[LDA] AlB2-type Ni2Th, on the lattice of ThCu2: lowest optical phonon frequency at Γ (imaginary shown as negative) = 83.80 cm^-1
[PW91] In2GeSiO7 (Cm): CBM effective mass = 0.30 m_0
[LDA] GaInSe2 (P63mc): calculated band gap E_g = 0.38 eV
[GW (G0W0@PBE)] NbYO4 (Cmmm): calculated minimum direct energy gap = 3.745 eV; vs experimental value: NbYO4 (monoclinic fergusonite, C2/c): band gap 4.56 eV (powder, 300 K, diffuse reflectance)